Simulation summary

Within r2SCAN+rVV10, a neutral vacant O site (2-fold site) in ZnSiO3 (zinc metasilicate) (C2/m) (30-atom cell, from the pure elements) (remark: doubtful: it includes the strain energy of another functional's geometry) is found to have an E_f of 6.4 eV.
Within PBE, a Cd-on-Na substitution in NaO2Sc (R-3m) (under +4.5% of biaxial strain in the (0001) plane, 1 in 7) (remark: doubtful) is found to have a cell spin magnetic moment of 0.479 μ_B and a highest spin magnetic moment among all atomic sites of 0.142 μ_B.
Within PBEsol, GdN2Y (P4/mmm) is found to have an E_f of -1.8 eV per atom.
a (100)-oriented ordered Hf0.5Zr0.5Si surface (P21/m) (5.3 Å film) was studied in vdW-DF (remark: doubtful: it includes the strain energy of another functional's geometry), where its surface formation energy equals 1.7 J m-2.
ordered In0.5Ga0.5S (R3m) was studied in PBE+D3(BJ), where its a-axis lattice constant equals 3.724 Å, its unit cell dimension c equals 23.70 Å, its density ρ equals 4.353 g/cm^3, its average nearest-neighbor distance ⟨dNN⟩ equals 2.442 Å and its average interlayer spacing equals 7.900 Å.
The (11-20) surface of Ge3Si (P3m1) (6.0 Å film, hydrogen-capped) was studied in PBE, where its theoretical lowest direct bandgap equals 2.212 eV.
Within PBEsol+D3, a Pb-on-Sb substitution (site 2 of 2) in a sheet of ordered BiSbSe0.5S0.5Te2 (1 in 4) (remark: doubtful: it includes the strain energy of another functional's geometry) is found to have an energy of substitution of 0.1 eV.
Within PBE+D3, Br substituting for Se in SiSeS (Pban) (1 in 16) (remark: doubtful: it includes the strain energy of another functional's geometry) is found to have an energy of substitution of 0.7 eV.
HfS8Sn2Ta (P2/m) was studied in PBE+D3(BJ), where its theoretical bandgap equals 0.0 eV.
Within PBEsol, a neutral Sb antisite on the Mg site (site 5 of 7) in Mg14SbSn (Amm2) (32-atom cell, from the pure elements) (remark: doubtful) is found to have an E_f of -0.3 eV.
A neutral vacant Ti site (next to 4 C and 2 N) in CNTi2 (P4/mmm) (32-atom cell) was studied in WC, where its density of states within about 0.4 eV of the Fermi energy equals 0.282 states/eV per atom.
In experiments on bulk Cd2ZnSe3 (alloy, P63mc), the band gap is 1.99 eV (295 K, photoluminescence). Within PBEsol, the (100) surface of Cd2ZnSe3 (I-4m2) (4.3 Å film) is found to have a theoretical lowest direct bandgap of 1.915 eV.
AlAsGa2P2 (P3m1) was studied in PBE, where its E_f equals -0.5 eV per atom.
A freestanding sheet of BiS3Sb3Te3 (Cm) (1 layer) was studied in LDA, where its E_f equals -0.2 eV per atom.
Within HSE06@PBE, Hf2S4Se2Zr (C2/m) is found to have a theoretical bandgap of 1.4 eV.
In the lab, HfO2 (phase not stated) shows an electron affinity of 2.7 eV. The (001) surface of rutile HfO2 (P42/mnm) (8.1 Å film) was studied in HSE06@PBE, where its electron affinity χ equals 1.7 eV.